Computed values

| crystal | space group | case | functional | remark | result | experiment |
|---|---|---|---|---|---|---|
| ordered Ga<sub>0.5</sub>Al<sub>1.5</sub>O<sub>3</sub> | R3, #146 | shear strain of +5.4% between the [11-20] and [0001] directions | PBE0@PBE | - | theoretical direct gap E<sub>g</sub>,dir 7.379 eV | Ga0.5Al1.5O3 (alloy, R-3c): band gap 7.88 eV (film, XPS energy-loss onset) |
| gallium telluride | - | atomically thin sheet | PBE+D3 | - | E<sub>vac</sub> − E<sub>CBM</sub> 3.40 eV | - |
| In<sub>6</sub>Te<sub>2</sub>Se<sub>3</sub>S | Cm, #8 | biaxially strained by -4.5% in the (010) plane | PBE+D3(BJ) | - | strain-induced change in total energy 21.84 meV/atom; average in-plane stress (tensile positive) -2.597 GPa | - |
| SnZnO2 | P-4m2 | - | MACE-MPA-0 (machine-learned potential) | doubtful: it relaxed to a cell whose proportions differ from the given one's by over 8% | elastic constant C<sub>11</sub> 100.7 GPa; elastic constant C<sub>12</sub> 48.67 GPa; elastic constant C<sub>13</sub> 86.65 GPa; elastic constant C<sub>33</sub> 161.5 GPa; elastic constant C<sub>44</sub> -66.19 GPa | - |